Calculated properties

HSE06 gives Li3Y3TiS8 (R-3m, No. 166) a calculated E_gap of 2.12 eV. r2SCAN predicts that Nb2FeIr5 (Amm2, No. 38) has a calculated E_gap of 0.00 eV. HSE06 predicts that La2MgAlSe5 (Cmc21) has a calculated E_gap of 0.00 eV. HSE06 gives CrVS3 (R-3, No. 148) a calculated E_gap of 1.52 eV. HSE06 predicts that SrZnTeO5 (C2/c, No. 15) has a calculated E_gap of 3.66 eV. HSE06 predicts that ordered Sr0.25Ca0.75Se (Cmmm, No. 65) has a calculated E_gap of 2.97 eV. HSE06 predicts that hexagonal HoMnO3 (P63cm, No. 185) (remark: 4f levels left out) has a calculated E_gap of 2.62 eV. As measured, it has an optical gap of 1.35 eV (powder, absorption edge). HSE06 predicts that RbTl2InCl6 (R-3) has a calculated E_gap of 4.82 eV. HSE06 gives CsLiReBr6 (P-31c) a calculated E_gap of 2.87 eV. HSE06 gives BaSm2Ti3O10 (Cmcm, No. 63) (remark: 4f levels left out) a calculated E_gap of 3.54 eV. HSE06 gives SbAsP2 (R3m, No. 160) a calculated E_gap of 0.00 eV. HSE06 gives Sr2Au2BiSb (P-6m2, No. 187) a calculated E_gap of 0.00 eV. HSE06 predicts that Na2GePoO6 (P-31c) has a calculated E_gap of 2.92 eV. HSE06 gives SrCa2PuTe4 (P2/m, No. 10) a calculated E_gap of 0.00 eV. HSE06 predicts that RbK2TlCl4 (P2/m) has a calculated E_gap of 5.12 eV. HSE06 predicts that LaMg2CrN4 (Pmn21, No. 31) has a calculated E_gap of 1.68 eV. r2SCAN predicts that Ag3Zn2 (Fdd2, No. 43) has a calculated E_gap of 0.00 eV. HSE06 predicts that Rb2NaPaSe4 (P2/m, No. 10) has a calculated E_gap of 2.30 eV. r2SCAN gives La6Mg5Zn (Cmmm, No. 65) a calculated E_gap of 0.00 eV. HSE06 predicts that Rb2Pd3S4 (Fmmm, No. 69) has a calculated E_gap of 2.20 eV. HSE06 predicts that C14H16NiO2P2Se4 (P-1, No. 2) has a calculated E_gap of 2.91 eV. HSE06 gives Fe3Se8 (R-3, No. 148) a calculated E_gap of 0.00 eV. HSE06 predicts that Tl2CePuS4 (P2/m, No. 10) has a calculated E_gap of 2.48 eV. HSE06 predicts that Cu2P3O10 (P21/m, No. 11) has a calculated E_gap of 0.19 eV. r2SCAN gives ordered AuIn0.8Ga0.2 (P1, No. 1) a calculated E_gap of 0.00 eV. HSE06 predicts that PbGa2I2Br2 (C2/m, No. 12) has a calculated E_gap of 2.76 eV. HSE06 gives Li2PbTiO4 (Pmn21) a calculated E_gap of 4.47 eV. HSE06 gives triclinic KGdMo2O8 a calculated E_gap of 4.92 eV. r²SCAN+rVV10 gives CsAmS2 (R-3m, No. 166) a calculated E_gap of 0.00 eV. r2SCAN gives Zr3Ir2PdZnGa2 (Amm2, No. 38) a calculated E_gap of 0.00 eV. GW (G0W0 from r²SCAN) gives Ho2O2(CN2) (P-3m1) (remark: 4f levels left out) a calculated E_gap of 5.97 eV. HSE06 gives K2Pa2Te5 (Cmce, No. 64) a calculated E_gap of 0.51 eV.